First-principles data

When the (010) surface of AgMgGaSe3 [Cm] is calculated with r²SCAN, the VBM depth below vacuum is 5.84 eV.

We ran r²SCAN+rVV10 on strontium metaborate [R-3c, No. 167] and found that its net spin moment is 0.00 μB per atom.

We ran HSE on B4O3N2 [C2/c, No. 15] and found that its theoretical band gap is 6.21 eV.

We ran r²SCAN on Lu3YO6 [Ia-3, No. 206] and found that its formation energy is -3.86 eV per atom.

We ran r²SCAN on Li3Mg2In3 [P-4m2, No. 115] and found that its formation energy is -0.26 eV per atom.

We ran HSE on Cs2Ge2Te5 [P213] and found that its theoretical smallest valence-to-conduction band separation at the same k-point is 1.48 eV.

We ran anisotropic Eliashberg theory in r²SCAN on Ti3Ru3AsP2 [P-62m] (spin-orbit: if heavy) and found that its superconducting transition temperature from anisotropic Eliashberg theory in r2SCAN, including any correction for spin-orbit coupling is 11.4 K.

We ran r²SCAN on the (001) surface of Sr2SnO4 [P42/ncm] and found that its VBM depth below vacuum is 4.41 eV.

When pyrite-type platinum diphosphide [Pa-3, No. 205] (temperature: 600, doping: 21) is calculated with scattering in proportion to the density of states in r²SCAN with spin-orbit coupling, the thermopower at 600 K for electron doping of 10²¹ cm⁻³ in the DOS scattering model is -4 uV/K and the p-type Seebeck coefficient S (p = 10²¹ cm⁻³, T = 600 K, τ⁻¹ ∝ DOS) is 37 uV/K.

When Sc2VMoC4 [P-6m2] is calculated with r²SCAN, the formation energy is -0.59 eV per atom.

In experiments on NiF2 (P42/mnm), the volume is 11.11 Å³/atom (diffraction). When rutile nickel fluoride is calculated with r²SCAN+U, the volume per atom is 11.1 Å³ per atom.

We ran GGA-PBEsol on La2ZnSiO6 [P-1] and found that its bulk elastic modulus is 75 GPa.

We ran HSE on TiTaRu4AlSi [R3m, No. 160] and found that its net spin moment is 0.00 μB per atom.

We ran r²SCAN+U on Ti4V2O11 [P-1, No. 2] and found that its formation energy is -3.06 eV per atom.

When LaV2B6 [Immm, No. 71] is calculated with r²SCAN, the net spin moment is 0.00 μB per atom.

We ran r²SCAN on MgCoIn [P42/mmc, No. 131] and found that its volume per atom is 18.9 Å³ per atom.

When CaMnNCl [Pmmn, No. 59] is calculated with HSE, the theoretical band gap is 1.87 eV.

When Mg2ReC2 [Pnma, No. 62] is calculated with r²SCAN, the ρ_calc is 6.20 g/cc, the energy above the lowest-energy combination of other phases is 233 meV/atom, the cohesive energy per atom is 5.00 eV per atom and the density of states at the Fermi level is 0.26 per eV per atom.

We ran HSE on ordered BaSr0.5Ca0.5InSbO6 [P1, No. 1] and found that its ρ_calc is 6.51 g/cc.

We ran HSE on ReB2S4 [P-1] and found that its theoretical smallest valence-to-conduction band separation at the same k-point is 1.98 eV.

When the (001) surface of scandium niobate [P21, No. 4] is calculated with r²SCAN, the surface energy is 1.22 J m-2.

We ran DD-r²SCANH on Ca2Mg(CO3)3 [P-3c1, No. 165] and found that its difference between the lowest direct and fundamental band gaps (E_dir − Eg) in DD-r2SCANH is 0.50 eV.

We ran r²SCAN on Hg2SeS [I-42d] and found that its volume per atom is 27.8 Å³ per atom.

When Pt5Al2O4 [R3m] is calculated with r²SCAN, the net spin moment is 0.00 μB per atom.